Relaxed structures from a DFT study of Fe on Zr's site in PbZrO3 (Pbam)

They can include metastable forms and reference structures, such as a clean host or a free molecule. Learned potentials proposed many of the starting structures, and made any amorphous part.

A periodic cell (FeO48Pb16Zr15, charge -4, net moment 4 μB), relaxed in HSE06 with forces of up to 0.13 eV/Å left:
80
Lattice="-5.9157 0 8.2202 5.9157 0 8.2202 0 11.8259 0" pbc="T T T"
O -0.299 9.125 1.813
O 0.201 2.695 1.86
Fe 0.931 4.656 2.066
O 0.469 6.601 2.095
Zr -1.448 7.386 2.056
O -0.013 11.81 2.41
Pb -1.55 4.42 3.688
Pb 1.177 1.752 3.855
Pb 1.748 7.364 3.907
O -1.271 1.789 4.104
O 1.446 4.176 4.092
O -1.559 7.617 4.09
O 1.282 9.975 4.101
Pb -1.096 10.401 4.107
O 2.953 5.884 5.83
O -3.029 5.953 5.887
O -0.033 11.76 5.88
O -2.948 0.009 5.991
O 3.053 11.715 6.01
Zr -1.527 1.506 6.142
O 2.927 2.894 6.133
O 0.027 5.935 6.09
Zr 1.556 10.373 6.134
Zr 4.33 1.506 6.16
Zr 1.431 4.463 6.201
Zr -1.418 7.322 6.176
O -3.06 8.793 6.197
Zr -4.321 10.347 6.159
O -0.138 8.941 6.413
O 0.11 2.849 6.461
O -2.92 2.963 6.524
O 2.822 8.759 6.473
Pb -1.125 10.235 8.114
Pb 4.713 10.248 8.139
O -1.178 1.111 8.203
O 4.661 1.165 8.205
Pb 1.15 1.629 8.163
Pb -4.687 1.688 8.22
O 1.761 4.629 8.238
O -4.333 4.717 8.217
O 4.192 7.022 8.217
O -1.774 7.206 8.215
Pb 1.788 7.45 8.185
O -4.683 10.579 8.196
O 1.209 10.637 8.198
Pb -4.244 7.273 8.347
Pb -2.039 4.374 8.464
Pb 4.467 4.475 8.573
O 2.817 8.764 9.948
O 0.171 2.801 9.991
O -0.146 8.986 9.976
O -2.753 2.948 10.125
Zr 4.363 1.399 10.243
O 3.159 3.09 10.222
O -3.201 8.699 10.165
Zr -4.407 10.354 10.245
Zr -1.504 1.352 10.255
Zr 1.373 4.456 10.277
O -0.026 5.906 10.32
Zr -1.404 7.382 10.267
Zr 1.532 10.335 10.266
O -2.969 11.779 10.387
O 2.989 11.761 10.428
O -2.87 5.889 10.51
O 2.82 5.998 10.639
O 0.045 11.798 10.611
Pb -2.092 4.35 12.094
O -1.273 1.715 12.31
O 1.37 4.122 12.321
O -1.527 7.696 12.316
O 1.316 9.989 12.306
Pb 1.092 1.498 12.407
Pb 1.802 7.317 12.469
Pb -1.085 10.328 12.468
O 0.021 11.793 14.007
Zr 1.436 4.436 14.327
O 0.055 5.963 14.264
Zr -1.448 7.292 14.331
O -0.21 9 14.547
O 0.175 2.758 14.578

A periodic cell (FeO48Pb16Zr15, charge +2, net moment 2 μB), relaxed in HSE06:
80
Lattice="-5.9157 0 8.2202 5.9157 0 8.2202 0 11.8259 0" pbc="T T T"
O 0.335 3.149 1.822
O -0.148 8.92 1.769
Zr -1.41 7.333 2.042
Fe 1.426 4.492 2.085
O 0.108 5.76 2.171
O 0.033 0.037 2.41
O 1.514 4.188 3.912
Pb -1.746 4.373 3.95
Pb 1.954 7.395 4.007
Pb 1.128 1.519 4.118
O -1.311 1.86 4.094
O -1.606 7.613 4.097
O 1.353 9.763 4.122
Pb -1.121 10.223 4.284
O 2.804 6.066 5.714
O 0.03 11.804 5.753
O -2.992 5.913 5.95
O 2.961 0.024 6.016
O -2.899 11.782 6.001
Zr -1.55 1.474 6.147
Zr 1.402 4.45 6.147
O -0.02 5.883 6.058
Zr 4.374 1.492 6.177
O 3.161 3.168 6.188
Zr -1.405 7.313 6.19
Zr -4.355 10.374 6.168
Zr 1.577 10.373 6.215
O 0.196 2.811 6.319
O -3.16 8.717 6.259
O -0.227 9.024 6.358
O -2.832 3.04 6.464
O 2.841 8.807 6.505
O -1.202 1.214 8.217
Pb 1.132 1.598 8.241
Pb -4.72 1.724 8.234
O 1.756 4.628 8.173
O 4.173 7.022 8.2
O -1.777 7.107 8.237
Pb 1.831 7.446 8.207
Pb 4.758 10.188 8.199
Pb -1.184 10.274 8.199
O -4.682 10.611 8.213
O 1.171 10.652 8.218
O 4.705 1.387 8.264
Pb 4.192 4.304 8.314
Pb -1.847 4.359 8.275
Pb -4.148 7.363 8.28
O -4.19 4.722 8.424
O 2.847 8.736 10.033
O -0.132 8.954 10.006
O 0.171 2.824 10.068
O -3.125 8.735 10.063
O 3.19 3.093 10.159
O -2.839 3.188 10.171
Zr -1.364 7.41 10.249
Zr -4.378 10.356 10.234
Zr 4.306 1.347 10.309
Zr -1.559 1.431 10.286
Zr 1.399 4.471 10.273
Zr 1.529 10.314 10.285
O 2.9 0.004 10.406
O -0.063 5.865 10.364
O 2.996 5.864 10.519
O -2.972 11.819 10.457
O -3.159 5.943 10.614
O -0.045 11.817 10.609
Pb -1.899 4.32 12.226
Pb 1.101 1.5 12.322
O -1.3 1.822 12.323
O 1.592 4.153 12.343
O -1.681 7.72 12.302
O 1.303 10.011 12.318
Pb -1.146 10.401 12.392
Pb 1.873 7.442 12.47
O -0.015 0.009 14.036
Zr 1.424 4.463 14.344
O -0.019 5.901 14.284
Zr -1.4 7.362 14.377
O 0.203 2.827 14.614
O -0.192 8.986 14.587

A periodic cell (FeO48Pb16Zr15, charge -3, net moment 5 μB), relaxed in HSE06:
80
Lattice="-5.9157 0 8.2202 5.9157 0 8.2202 0 11.8259 0" pbc="T T T"
O -0.235 9.077 1.813
O 0.194 2.686 1.937
Fe 1.409 4.485 2.067
Zr -1.447 7.452 2.089
O 0.238 6.312 2.161
O -0.023 11.787 2.452
Pb -1.478 4.381 3.617
Pb 1.161 1.671 3.879
Pb 1.673 7.251 3.869
O -1.285 1.799 4.139
O 1.545 4.17 4.119
O -1.588 7.667 4.133
O 1.289 10.002 4.139
Pb -1.1 10.404 4.201
O 2.981 5.893 5.836
O -2.989 5.941 5.906
O -0.023 11.774 5.901
O -2.929 0.001 6.024
O 0.05 5.935 6.132
O 3.05 11.739 6.057
Zr -1.516 1.499 6.175
Zr 4.361 1.497 6.185
O 3.022 2.956 6.236
Zr 1.455 4.452 6.203
Zr -1.415 7.322 6.215
Zr -4.322 10.355 6.205
Zr 1.574 10.37 6.161
O -3.105 8.761 6.251
O -0.153 8.956 6.446
O 0.139 2.863 6.484
O -2.866 2.997 6.543
O 2.829 8.766 6.504
O -1.18 1.143 8.244
O 4.679 1.184 8.242
Pb 1.162 1.625 8.216
O 4.173 7.01 8.243
Pb 1.788 7.473 8.196
Pb -1.128 10.248 8.16
Pb 4.737 10.268 8.171
O -4.684 10.627 8.236
O 1.197 10.652 8.227
Pb -4.724 1.676 8.271
O 1.86 4.651 8.261
O -4.205 4.752 8.262
O -1.789 7.164 8.251
Pb -1.895 4.319 8.366
Pb 4.294 4.531 8.419
Pb -4.251 7.196 8.395
O 0.17 2.837 10.012
O 2.795 8.773 9.974
O -0.167 9.011 10.009
O -2.741 3.001 10.128
O 3.118 3.037 10.243
O -3.203 8.687 10.206
Zr -1.513 1.384 10.293
Zr 4.36 1.396 10.274
Zr 1.397 4.463 10.318
O -0.02 5.899 10.337
Zr -1.39 7.393 10.298
Zr -4.391 10.346 10.294
Zr 1.524 10.348 10.296
O -2.982 11.816 10.427
O 2.974 11.766 10.457
O 0.052 0.013 10.645
O 2.93 5.942 10.64
O -2.896 5.954 10.636
Pb -1.966 4.369 12.195
O -1.263 1.771 12.341
O 1.451 4.137 12.349
O -1.47 7.709 12.348
O 1.306 10 12.342
Pb 1.121 1.473 12.381
Pb 1.842 7.346 12.531
Pb -1.089 10.29 12.485
O 0.034 11.817 14.031
Zr -1.441 7.319 14.35
Zr 1.465 4.434 14.358
O 0.073 5.968 14.352
O -0.211 9.028 14.59
O 0.171 2.819 14.654

A periodic cell (FeO48Pb16Zr15, charge +3, net moment 3 μB), relaxed in DD-RSH-CAM:
80
Lattice="-5.9157 0 8.2202 5.9157 0 8.2202 0 11.8259 0" pbc="T T T"
O 0.22 2.934 1.822
O -0.189 8.951 1.819
O -0.018 5.793 2.067
O 0.018 0.037 2.308
Pb -1.845 4.293 3.925
O 1.691 4.058 4.012
O -1.334 1.772 4.085
O -1.57 7.613 4.097
Pb 1.823 7.585 4.102
O 1.313 10.03 4.101
Pb 1.096 1.435 4.176
Pb -1.096 10.191 4.272
O 3.357 5.536 5.522
O 0.058 0.019 5.845
O -2.839 5.858 5.978
O 3.011 11.82 5.962
Zr -1.557 1.445 6.143
Zr 1.467 4.381 6.079
O 0.252 6.017 6.077
Zr -4.369 10.415 6.141
O -2.898 11.768 6.065
Zr 4.387 1.521 6.179
Zr -1.321 7.248 6.156
Zr 1.588 10.405 6.175
O 0.188 2.846 6.272
O 2.661 8.604 6.273
O -3.198 8.686 6.26
O -0.257 9.052 6.272
O -2.815 3.016 6.392
O 3.021 2.972 6.568
Pb -4.758 1.615 8.071
Pb -1.835 4.324 8.121
O -1.221 1.335 8.233
O 4.71 1.311 8.221
Pb 1.19 1.633 8.172
O 1.732 4.691 8.217
O 4.106 7.136 8.152
O -1.682 7.237 8.237
Pb -4.088 7.49 8.171
Pb 1.767 7.514 8.17
Pb -1.15 10.119 8.165
Pb 4.816 10.173 8.224
O -4.696 10.518 8.201
O 1.181 10.51 8.21
Pb 4.028 4.278 8.268
O -4.135 4.642 8.254
O 0.314 2.736 10.114
O -2.679 3.222 10.134
O -3.142 8.711 10.144
O 2.804 8.8 10.058
O -0.157 8.919 10.09
Zr -1.525 1.433 10.22
O 3.208 3.102 10.154
Fe -4.351 4.479 10.189
Zr 4.319 1.312 10.272
Zr 1.364 4.491 10.307
Zr -1.472 7.406 10.321
Zr 4.335 7.462 10.258
Zr 1.478 10.346 10.301
Zr -4.368 10.412 10.264
O -2.967 0.047 10.425
O 2.824 0.051 10.383
O 2.891 5.916 10.492
O -3.019 5.879 10.634
O -0.073 0.033 10.705
O -0.378 5.538 10.78
Pb -2.034 4.401 11.953
Pb 1.174 1.588 12.176
O -1.385 2.333 12.342
O 1.714 4.129 12.339
O -1.677 7.764 12.337
O 1.296 10.011 12.334
Pb -1.142 10.315 12.439
Pb 1.822 7.47 12.596
O 0.01 0.075 14.045
O 0.23 6.087 14.274
Zr -1.357 7.307 14.34
Zr 1.441 4.471 14.4
O -0.238 9.008 14.532
O 0.163 2.894 14.648

A periodic cell (FeO48Pb16Zr15, charge +2), relaxed in DD-RSH-CAM with forces of up to 0.13 eV/Å left:
80
Lattice="-5.9157 0 8.2202 5.9157 0 8.2202 0 11.8259 0" pbc="T T T"
O 0.273 3.238 1.794
O -0.166 8.969 1.832
Fe 1.346 4.537 2.043
O 0.115 5.898 2.075
Zr -1.358 7.335 2.06
O 0.066 0.123 2.261
Pb -1.76 4.294 3.909
O 1.342 4.176 3.99
Pb 1.855 7.386 4.009
O -1.291 1.8 4.106
O -1.619 7.591 4.103
O 1.296 10.095 4.104
Pb 1.062 1.451 4.162
Pb -1.079 10.216 4.328
O 3.143 5.639 5.504
O 0.037 0.019 5.881
O 3.02 3.005 5.935
O -2.906 5.899 6.033
O 3.054 11.798 6.015
O 0.131 6.013 6.145
O -2.892 11.788 6.072
Zr -1.575 1.501 6.186
Zr 4.424 1.494 6.208
Zr 1.339 4.441 6.184
Zr -1.391 7.297 6.189
O -3.197 8.729 6.22
Zr 1.621 10.397 6.156
Zr -4.363 10.453 6.164
O 2.715 8.658 6.3
O -0.278 9.068 6.276
O 0.136 2.852 6.357
O -2.853 3.031 6.44
Pb -1.107 10.248 8.139
O 4.639 1.487 8.232
Pb 1.153 1.709 8.216
O 1.789 4.462 8.173
O -1.789 7.209 8.247
O 4.175 7.211 8.163
Pb -4.149 7.53 8.208
Pb 4.81 10.102 8.236
O -4.686 10.453 8.199
O 1.215 10.478 8.213
O -1.204 1.292 8.253
Pb -4.725 1.919 8.257
Pb 1.853 7.605 8.272
Pb -1.935 4.452 8.366
O -4.195 4.645 8.368
Pb 4.193 4.414 8.491
O 0.282 2.81 10.076
O 2.81 8.752 10.091
O -0.162 8.979 10.071
O 3.255 3.107 10.236
O -3.196 8.659 10.156
Zr 4.319 1.328 10.282
Zr -1.501 1.381 10.255
O -2.818 3.093 10.318
Zr 1.385 4.528 10.278
O 3.089 5.795 10.332
O -0.05 5.889 10.316
Zr -1.367 7.43 10.285
Zr -4.356 10.394 10.282
Zr 1.532 10.354 10.304
O 2.903 0.014 10.365
O -2.901 11.795 10.426
O -0.011 0.036 10.666
O -3.029 5.643 10.686
Pb -2.421 4.061 12.234
Pb 1.129 1.683 12.269
O -1.229 2.17 12.302
O 1.646 4.221 12.33
O -1.654 7.702 12.293
O 1.314 10.003 12.332
Pb -1.121 10.31 12.441
Pb 1.878 7.577 12.512
O -0.01 0.067 13.998
O 0.126 6.032 14.31
Zr -1.386 7.32 14.317
Zr 1.45 4.527 14.377
O -0.248 9.014 14.492
O 0.197 2.893 14.625

A periodic cell (FeO48Pb16Zr15, charge +2, net moment 4 μB), relaxed in DD-RSH-CAM:
80
Lattice="-5.9157 0 8.2202 5.9157 0 8.2202 0 11.8259 0" pbc="T T T"
O 0.114 3.058 1.821
O -0.21 9.033 1.841
Fe 1.367 4.687 2.03
O 0.063 6.03 2.073
Zr -1.4 7.394 2.073
O 0.072 0.115 2.291
O 1.401 4.135 3.995
Pb -1.823 4.26 3.988
Pb 1.878 7.442 4.02
O -1.295 1.79 4.115
O -1.653 7.637 4.114
O 1.298 10.09 4.112
Pb 1.094 1.382 4.231
Pb -1.091 10.205 4.301
O 3.166 5.636 5.513
O 0.045 0.027 5.864
O 3.037 3 5.945
O -2.902 5.894 6.019
O 3.028 11.801 6.005
O 0.12 5.99 6.12
O -2.917 11.802 6.075
Zr -1.564 1.476 6.178
Zr 4.408 1.491 6.205
Zr 1.358 4.432 6.152
Zr -1.388 7.289 6.187
O -3.214 8.726 6.243
Zr 1.609 10.376 6.175
Zr -4.382 10.453 6.154
O 2.715 8.659 6.307
O -0.271 9.062 6.273
O 0.155 2.846 6.362
O -2.816 3.038 6.394
O -1.197 1.288 8.245
O 4.672 1.395 8.217
Pb 1.167 1.697 8.221
Pb -4.723 1.798 8.156
O 1.831 4.5 8.156
O 4.133 7.152 8.159
O -1.77 7.262 8.244
Pb -4.138 7.599 8.189
Pb -1.134 10.187 8.177
Pb 4.797 10.172 8.227
O -4.69 10.474 8.201
O 1.191 10.492 8.215
Pb -1.904 4.371 8.318
O -4.172 4.568 8.307
Pb 1.815 7.58 8.286
Pb 4.11 4.531 8.511
O 0.28 2.82 10.047
O 2.77 8.749 10.067
O -0.197 9.007 10.085
Zr -1.498 1.384 10.245
O 3.217 3.086 10.232
O -3.212 8.67 10.165
Zr 4.33 1.341 10.284
O -2.727 3.092 10.289
Zr 1.395 4.51 10.293
O 3.092 5.785 10.312
O 0.02 5.93 10.306
Zr -1.377 7.381 10.297
Zr -4.37 10.409 10.284
Zr 1.521 10.367 10.3
O -2.898 11.791 10.432
O 2.915 11.823 10.363
O 0.008 0.052 10.689
O -2.852 5.732 10.741
Pb -2.372 4.069 12.218
Pb 1.133 1.65 12.28
O -1.215 2.174 12.304
O 1.653 4.225 12.33
O -1.624 7.757 12.311
O 1.312 9.989 12.335
Pb -1.139 10.277 12.396
Pb 1.845 7.572 12.534
O -0.001 0.07 14.006
O 0.127 6.034 14.314
Zr -1.392 7.327 14.328
Zr 1.437 4.526 14.404
O -0.243 9.01 14.525
O 0.214 2.862 14.609

A periodic cell (FeO48Pb16Zr15, charge +1, net moment 3 μB), relaxed in DD-RSH-CAM with forces of up to 0.10 eV/Å left:
80
Lattice="-5.9157 0 8.2202 5.9157 0 8.2202 0 11.8259 0" pbc="T T T"
O 0.225 2.959 2.042
O 0.093 5.865 2.032
O -0.199 8.967 1.959
O 0.018 0.058 2.294
Pb -1.792 4.093 4
O -1.324 1.735 4.101
O 1.766 4.464 4.055
O -1.666 7.408 4.119
Pb 1.801 7.724 4.06
O 1.3 10.076 4.109
Pb 1.074 1.43 4.296
Pb -1.143 10.23 4.326
O 0.01 0.004 5.807
O 2.897 0.053 6.063
O 0.244 2.796 6.143
O 3.199 3.128 6.141
Zr 1.418 4.472 6.064
O 2.703 8.696 6.149
O -3.126 8.785 6.061
O -2.929 11.808 6.108
Zr 4.391 1.406 6.179
Zr -1.578 1.451 6.185
O -2.778 3.061 6.21
Zr -1.435 7.29 6.17
O -0.249 9.044 6.183
Zr -4.381 10.42 6.188
Zr 1.55 10.388 6.204
O 0.085 5.974 6.258
O -2.947 5.913 6.39
O 2.96 5.899 6.494
Pb 1.823 7.341 7.998
Pb -4.741 1.871 8.112
Pb 4.021 4.348 8.106
O -1.206 1.49 8.221
O 4.679 1.538 8.229
O 1.658 4.172 8.204
O -1.644 7.647 8.231
O 4.264 7.62 8.203
Pb -1.208 9.995 8.236
Pb 4.801 9.985 8.201
O -4.682 10.342 8.212
O 1.194 10.341 8.219
Pb 1.158 1.822 8.254
O -4.274 4.223 8.258
Pb -1.901 4.371 8.257
Pb -4.082 7.4 8.443
O -2.961 5.919 9.979
O 3.006 5.874 10.02
O 0.004 5.898 10.232
O 2.874 0.011 10.325
Zr 4.325 1.322 10.254
Zr -1.569 1.401 10.254
O 0.255 2.797 10.258
O -2.741 3.112 10.267
O 3.214 3.073 10.312
Fe -4.251 4.456 10.3
Zr 1.447 4.513 10.279
Zr -1.387 7.319 10.305
Zr 4.333 7.447 10.299
O -3.223 8.701 10.271
O 2.758 8.75 10.347
O -0.257 9.029 10.253
Zr -4.426 10.437 10.265
Zr 1.5 10.36 10.254
O -2.93 11.782 10.339
O -0.018 0.001 10.611
Pb 1.089 1.564 12.21
O -1.327 1.752 12.324
Pb -1.793 4.112 12.315
O 1.743 4.366 12.322
O -1.755 7.408 12.325
O 1.266 10.074 12.333
Pb -1.097 10.344 12.291
Pb 1.775 7.731 12.483
O -0.027 11.814 14.12
O 0.212 2.832 14.449
Zr 1.437 4.508 14.369
O -0.017 5.889 14.383
Zr -1.388 7.329 14.356
O -0.194 8.972 14.412

A periodic cell (FeO48Pb16Zr15, charge -1, net moment 5 μB), relaxed in DD-RSH-CAM:
80
Lattice="-5.9157 0 8.2202 5.9157 0 8.2202 0 11.8259 0" pbc="T T T"
O -0.168 8.958 1.844
O 0.261 2.841 1.963
Fe 1.35 4.519 2.052
O 0.039 5.926 2.118
Zr -1.398 7.311 2.065
O -0.025 11.801 2.326
Pb 1.107 1.763 3.929
Pb 1.858 7.344 4.012
O -1.301 1.764 4.099
O 1.619 4.186 4.057
Pb -1.88 4.404 4.136
O -1.64 7.642 4.11
O 1.286 10.049 4.11
Pb -1.051 10.365 4.121
O -2.97 5.896 5.872
O 2.901 5.96 5.915
O -0.07 11.74 5.932
O -2.973 0.019 6.037
O -0.033 5.883 6.05
O 2.98 0.002 6.085
Zr -1.53 1.44 6.149
Zr 1.411 4.494 6.139
Zr 1.567 10.412 6.144
Zr 4.365 1.459 6.167
Zr -1.411 7.344 6.177
O -3.152 8.731 6.232
Zr -4.342 10.383 6.186
O 0.214 2.813 6.298
O -2.757 3.081 6.328
O 3.147 3.084 6.321
O 2.79 8.786 6.385
O -0.169 8.949 6.385
O -1.2 1.345 8.22
O 4.731 1.395 8.226
Pb 1.138 1.701 8.193
Pb 4.07 4.283 8.235
O 1.739 4.545 8.214
O -1.776 7.232 8.224
O 4.176 7.22 8.213
Pb 1.853 7.589 8.185
Pb 4.803 10.13 8.223
Pb -1.081 10.185 8.173
O -4.692 10.498 8.214
O 1.212 10.52 8.221
Pb -4.76 1.776 8.287
Pb -1.908 4.259 8.307
O -4.219 4.503 8.263
Pb -4.111 7.393 8.428
O 0.215 2.815 10.111
O 3.159 3.078 10.098
O -3.177 8.716 10.135
O 2.782 8.756 10.082
O -0.178 8.965 10.061
O -2.721 3.078 10.185
Zr -1.512 1.388 10.279
Zr 4.346 1.431 10.272
Zr 1.409 4.479 10.288
Zr -1.381 7.357 10.278
Zr -4.366 10.394 10.279
Zr 1.554 10.38 10.278
O -2.973 0.01 10.37
O 2.949 0.008 10.377
O -0.051 5.861 10.364
O -3.04 5.927 10.465
O 2.978 5.874 10.536
O -0.009 11.798 10.584
Pb -1.947 4.296 12.116
O -1.304 1.785 12.333
O 1.649 4.131 12.335
O -1.669 7.632 12.314
O 1.302 10.031 12.328
Pb 1.091 1.558 12.403
Pb 1.901 7.52 12.437
Pb -1.054 10.309 12.423
O -0.014 11.804 14.044
O 0.005 5.917 14.31
Zr 1.4 4.483 14.392
Zr -1.425 7.323 14.365
O 0.226 2.799 14.523
O -0.22 9.005 14.519

A periodic cell (FeO48Pb16Zr15, charge -2, net moment 4 μB), relaxed in DD-RSH-CAM with forces of up to 0.14 eV/Å left:
80
Lattice="-5.9157 0 8.2202 5.9157 0 8.2202 0 11.8259 0" pbc="T T T"
O -0.21 9.037 1.876
O 0.235 2.709 1.953
Fe 1.339 4.461 2.045
O 0.182 6.18 2.099
Zr -1.425 7.351 2.075
O -0.026 11.776 2.346
Pb 1.796 7.352 3.849
Pb 1.112 1.75 3.895
O -1.308 1.726 4.107
O -1.618 7.651 4.114
O 1.275 10.061 4.114
Pb -1.071 10.374 4.068
O 1.648 4.12 4.173
Pb -1.875 4.465 4.2
O -2.943 5.893 5.798
O -2.992 0.035 6.046
O 2.934 5.94 6.044
O -0.089 11.725 5.969
Zr -1.523 1.444 6.15
O -0.056 5.87 6.078
Zr 1.561 10.404 6.134
O 2.987 11.812 6.07
Zr 4.354 1.458 6.17
Zr 1.406 4.495 6.164
Zr -1.413 7.361 6.203
O -3.14 8.749 6.151
Zr -4.343 10.378 6.196
O -2.75 3.092 6.321
O 0.189 2.821 6.37
O 2.809 8.812 6.399
O -0.149 8.939 6.409
O 3.127 3.037 6.451
O -4.162 4.661 8.15
Pb 1.871 7.566 8.136
Pb -1.071 10.228 8.135
O -1.223 1.304 8.229
O 4.756 1.277 8.216
Pb 1.141 1.696 8.209
Pb 4.04 4.296 8.236
O 1.744 4.587 8.244
O -1.774 7.231 8.225
O 4.219 7.305 8.21
Pb 4.76 10.127 8.225
O -4.707 10.548 8.21
O 1.205 10.546 8.218
Pb -4.786 1.664 8.285
Pb -1.906 4.256 8.274
Pb -4.218 7.148 8.529
O 3.131 3.021 10.021
O 0.198 2.842 10.099
O 2.762 8.757 10.085
O -0.199 9.015 10.05
O -2.71 3.064 10.163
O -3.233 8.678 10.222
Zr -1.516 1.376 10.278
Zr 4.354 1.431 10.271
Zr 1.415 4.475 10.293
Zr -1.354 7.371 10.261
Zr -4.386 10.382 10.269
Zr 1.539 10.377 10.275
O -2.993 0.015 10.357
O 0.001 5.899 10.363
O 2.971 11.792 10.39
O 3.067 5.818 10.506
O -2.968 5.969 10.479
O 0.016 0.013 10.589
Pb -1.992 4.316 12.025
O -1.331 1.785 12.338
O 1.695 4.121 12.316
O -1.618 7.643 12.313
O 1.29 10.044 12.325
Pb 1.081 1.5 12.403
Pb 1.888 7.557 12.494
Pb -1.071 10.262 12.479
O 0.005 11.823 14.022
O 0.045 5.96 14.291
Zr -1.438 7.316 14.337
Zr 1.383 4.468 14.367
O 0.207 2.807 14.529
O -0.224 9.042 14.478

A periodic cell (FeO48Pb16Zr15, charge -3, net moment 3 μB), relaxed in DD-RSH-CAM:
80
Lattice="-5.9157 0 8.2202 5.9157 0 8.2202 0 11.8259 0" pbc="T T T"
O -0.244 9.088 1.856
O 0.27 2.623 1.963
Fe 0.976 4.533 2.085
O 0.276 6.408 2.107
Zr -1.465 7.47 2.091
O -0.012 11.772 2.448
Pb -1.575 4.317 3.782
Pb 1.767 7.35 3.836
Pb 1.163 1.709 3.901
O -1.249 1.792 4.136
O -1.655 7.544 4.132
O 1.302 10.012 4.138
O 1.573 4.165 4.153
Pb -1.057 10.389 4.247
O -0.036 11.736 5.923
O -2.906 0.007 6.041
O 0.008 5.889 6.141
O 2.932 5.929 6.057
O -3.035 5.984 6.09
O -3.115 8.78 6.148
O 3.042 11.772 6.083
Zr -1.502 1.508 6.186
Zr 4.364 1.515 6.188
Zr 1.452 4.464 6.194
Zr -1.395 7.288 6.224
Zr -4.303 10.426 6.206
Zr 1.593 10.411 6.157
O 3.069 2.993 6.28
O 0.176 2.822 6.412
O -0.164 8.95 6.358
O -2.852 2.985 6.505
O 2.837 8.804 6.45
Pb 1.865 7.573 8.135
Pb -1.085 10.139 8.143
Pb 4.794 10.191 8.137
O -1.154 1.235 8.245
O 4.707 1.275 8.241
Pb 1.173 1.742 8.226
Pb -4.696 1.825 8.231
O -4.312 4.488 8.244
O 4.224 7.216 8.228
O -4.677 10.511 8.227
O 1.212 10.497 8.226
O 1.757 4.43 8.27
O -1.695 7.393 8.253
Pb -2.029 4.295 8.389
Pb 4.103 4.476 8.482
Pb -4.191 7.208 8.531
O 2.772 8.749 10.047
O 0.238 2.805 10.119
O -0.185 9.04 10.099
O -2.661 2.983 10.172
O 3.203 3.045 10.241
O -3.257 8.663 10.239
Zr -1.492 1.317 10.277
Zr 4.397 1.364 10.265
Zr 1.387 4.483 10.341
O 3.095 5.782 10.348
O 0.02 5.924 10.326
Zr -1.337 7.388 10.296
Zr -4.404 10.377 10.292
Zr 1.541 10.372 10.299
O -2.91 5.967 10.418
O -2.966 11.788 10.388
O 2.994 11.768 10.415
O 0.074 0.007 10.621
Pb -2.064 4.299 12.016
O -1.27 1.729 12.333
O 1.496 4.18 12.341
O -1.588 7.634 12.337
O 1.318 10.021 12.345
Pb 1.078 1.573 12.367
Pb -1.048 10.268 12.52
Pb 1.855 7.533 12.68
O 0.026 11.786 14.068
O 0.042 5.95 14.336
Zr 1.429 4.476 14.362
Zr -1.437 7.287 14.356
O 0.189 2.798 14.547
O -0.2 9.007 14.493

A periodic cell (FeO48Pb16Zr15, charge -4, net moment 4 μB), relaxed in DD-RSH-CAM with forces of up to 0.10 eV/Å left:
80
Lattice="-5.9157 0 8.2202 5.9157 0 8.2202 0 11.8259 0" pbc="T T T"
O -0.207 9.036 1.699
O 0.146 2.737 2.027
Zr -1.414 7.426 2.045
Fe 1.057 4.717 2.08
O 0.524 6.629 2.126
O -0.056 11.726 2.183
Pb -1.562 4.51 3.592
Pb 1.729 7.51 3.931
Pb 1.195 1.902 4.02
O -1.289 1.391 4.108
O 1.499 4.205 4.091
O -1.633 7.434 4.073
O 1.293 10.039 4.091
Pb -1.155 10.676 4.224
O -3.075 5.943 5.952
O 2.896 5.88 5.964
O 3.044 11.73 6.027
O -2.869 11.758 6.045
O 2.93 2.88 6.055
O -0.038 5.882 6.101
O -3.084 8.752 6.058
Zr 1.61 10.372 6.126
O -0.069 11.623 6.056
Zr 4.343 1.52 6.165
Zr -1.568 1.568 6.168
O 0.154 2.753 6.17
Zr 1.425 4.522 6.178
Zr -1.422 7.319 6.209
Zr -4.293 10.392 6.158
O -2.989 2.909 6.298
O 2.842 8.753 6.426
O -0.122 8.869 6.378
Pb 1.188 1.843 8.14
Pb -1.004 10.316 8.066
Pb 4.828 10.291 8.149
O -1.198 1.317 8.192
O 4.646 1.326 8.205
O 1.489 4.243 8.212
O -4.418 4.337 8.216
O 4.218 7.063 8.227
O -1.795 7.27 8.222
Pb 1.799 7.647 8.234
O -4.562 10.35 8.189
O 1.294 10.391 8.19
Pb -4.697 1.954 8.284
Pb -4.313 7.581 8.485
Pb -2.07 4.489 8.604
Pb 4.441 4.561 8.615
O 2.855 8.771 10.017
O -0.052 8.851 10.018
Zr 4.369 1.416 10.232
O 0.242 2.689 10.174
O -2.686 2.967 10.236
O -0.134 5.811 10.243
O -3.216 8.666 10.23
Zr -1.464 1.335 10.26
O 3.175 3.104 10.256
Zr 1.344 4.484 10.274
Zr -1.39 7.407 10.26
Zr -4.403 10.449 10.274
Zr 1.548 10.377 10.278
O -2.972 11.806 10.33
O 2.954 11.801 10.341
O -2.861 5.773 10.362
O 2.785 5.926 10.442
O -0.053 11.64 10.403
Pb -2.067 4.379 12.082
O -1.224 1.548 12.318
O 1.338 4.125 12.31
O -1.635 7.541 12.304
O 1.309 10.06 12.308
Pb 1.128 1.769 12.417
Pb 1.877 7.468 12.54
Pb -1.037 10.396 12.532
O -0.017 11.685 14.173
Zr 1.429 4.499 14.33
O -0.012 5.908 14.335
Zr -1.457 7.288 14.345
O 0.161 2.742 14.456
O -0.195 8.934 14.489
